DFT results

Q: What does rVV10 give for InGaNSb in Cm (remark: doubtful)?
A: The DOS within ~0.2 eV of EF is 0.255 states/eV per atom.

Task: estimate the PBE result for Ni3RuSi4 in #6.
Answer: ΔEf -0.54 eV/atom

Q: What does PET-MAD-S 1.6+D3(BJ) (machine-learned potential) give for Hf2ZrTiO8 in C222 (+1% biaxial strain in the (001) plane) (remark: without LO-TO splitting)?
A: The highest-frequency Γ mode without LO–TO splitting is 819 cm⁻¹.

Task: estimate the GFN1-xTB (tight binding) result for wurtzite indium(III) arsenide (-0.5% biaxial strain in the (0001) plane).
Answer: volume per atom 27.9 Å^3/atom
When unstrained InAs (F-43m) is measured, the volume is 27.79 Å³/atom (diffraction).